Calculated properties

DFT-PBEsol run on Al2 B4 C5 Ti5 W4 [P63/mmc] finished: formation enthalpy = -0.68 eV per atom
r²SCAN+rVV10 run on Ge1 La2 S1 [R-3m], no spin finished: formation enthalpy = -1.65 eV per atom
DFT-r2SCAN run on As2 Zr1 [Pnma] finished: shear elastic modulus = 76 GPa, elastic modulus (E) = 188 GPa
DFT-r2SCAN run on Ag2 As1 Cu1 O4 [P1] finished: crystal density = 6.44 g/cm³, ΔE vs. competing phases = 71 meV per atom, cohesive energy Ec = 3.75 eV per atom
r²SCAN+D4 run on P2 S7 [P-1] finished: volume = 24.2 Å^3/atom
r²SCAN+U run on MgFe2O3 [C2/c] finished: formation enthalpy = -1.96 eV per atom
a hybrid's calculation of manganese's light (HSE06 ΔSCF on r²SCAN+U's structure, scaled to measurement) run on Ag1 Mg1 P1 S4 [Pna21] finished: Mn²⁺ emission energy = 1.78 eV
r²SCAN+rVV10 run on In2 Te5 [I4/m] finished: computed energy gap = 1.18 eV
DFT-r2SCAN run on Al1 Mn2 W1 [Fm-3m] finished: formation enthalpy = -0.08 eV per atom
r²SCAN+U run on Mn4Sb2O9 [Pbcn] finished: formation enthalpy = -1.86 eV per atom
r²SCAN+rVV10 run on C24 In1 La3 [P-6m2] finished: volume = 11.8 Å^3/atom
DFT-r2SCAN run on F6 Rb1 V1 [R-3] finished: volume = 15.1 Å^3/atom
DFT-r2SCAN run on Al1 Ca3 Ge2 [Pnma], (001) slab finished: surface energy per unit area = 0.71 J/m2
DFT-r2SCAN run on Ge7Si3O20 [Cmmm] finished: volume = 8.8 Å^3/atom
DFT-HSE06 run on C1 N4 Si2 [Aea2] finished: volume = 13.2 Å^3/atom
DFT-r2SCAN run on Cu3 Li1 Si1 Te4 [Pnma] finished: computed energy gap = 0.41 eV
r²SCAN+rVV10 run on ordered In0.75Ga0.25N [Cm], (010) slab finished: surface energy per unit area = 1.68 J/m2
DFT-r2SCAN run on Al2 O4 Sr1 [C2], (001) slab finished: surface energy per unit area = 1.31 J/m2
the study of a defect (r²SCAN, against HSE06's band edges, with one trapped carrier's self-interaction removed) run on LaIrO3 [Pnma], Ca on La's site finished: dopant formation energy ΔEf at EF = E_VBM + Eg/2 = -0.52 eV
r²SCAN+U run on pseudobrookite-type MgTi2O5 finished: magnetic moment = 0.00 μB per atom
DFT-r2SCAN run on Ba4 Cu5 La2 O14 Ti1 [P4/mmm] finished: compression modulus = 113 GPa
DFT-r2SCAN run on Al1 N2 Ta1 [P63mc] finished: magnetic moment = 0.00 μB per atom
r²SCAN+rVV10 run on B2 Br4 Cd1 Dy3 F1 H8 O2 [Pm] finished: energy separation to the next conduction band at the CBM = 0.31 eV, minimum splitting between the top two valence bands near the VBM = 0.00 eV, hole effective mass in the lightest direction = 1.73 m₀, magnitude of the exchange splitting of the valence band edge = 0.00 eV, vertical energy spacing from the valence band edge to the next band below = 0.02 eV
DFT-r2SCAN run on PtGe3O8 [C2/m] finished: volume = 9.7 Å^3/atom
r²SCAN+rVV10 run on Ba1 Bi2 Mg2 [P-3m1] finished: magnetic moment = 0.00 μB per atom
DFT-HSE06 run on tephroite (Mn2SiO4) finished: maximum local magnetic moment = 4.26 μ_B, μ0M = 0.00 T, ferromagnetic stabilization energy relative to the lowest competing magnetic order = -27 meV per magnetic atom; vs lab value: ordered moment = 4.33 μB (tephroite, single crystal, for Mn, 20 K, M2 site, antiferromagnetic component, in applied magnetic field, polarized neutron diffraction)
DFT-HSE06 run on Ge1 K2 Mg1 Te4 [I-42m] finished: computed min. direct gap = 1.43 eV, computed energy gap including spin-orbit interaction = 1.19 eV
py-sc-fermi, on r²SCAN+rVV10's energies with HSE06's band edges run on Pt1 S4 Sn1 [P-3m1], put: donor, on: anion, density: saturated, kelvin: 300, level: hse06-edges finished: log₁₀(ne/cm⁻³) at 300 K = 17.7, log10 of the dissolved donor concentration in cm⁻³ = 18.6, EC − EF at 300 K = 0.11 eV
DFT-r2SCAN run on C1 N4 Sc5 [I4/m] finished: shear elastic modulus = 139 GPa, elastic modulus (E) = 338 GPa
r²SCAN+rVV10 run on B2 N4 Pb1 Sr5 [I4/mmm] finished: formation enthalpy = -1.13 eV per atom
r²SCAN+rVV10 run on Mo1 N5 Ta2 [Cmcm], (011) slab finished: surface energy per unit area = 1.41 J/m2
DFT-r2SCAN run on H8 K2 Zn3 [Pc] finished: electronic part of the relative permittivity at the r²SCAN level = 3.21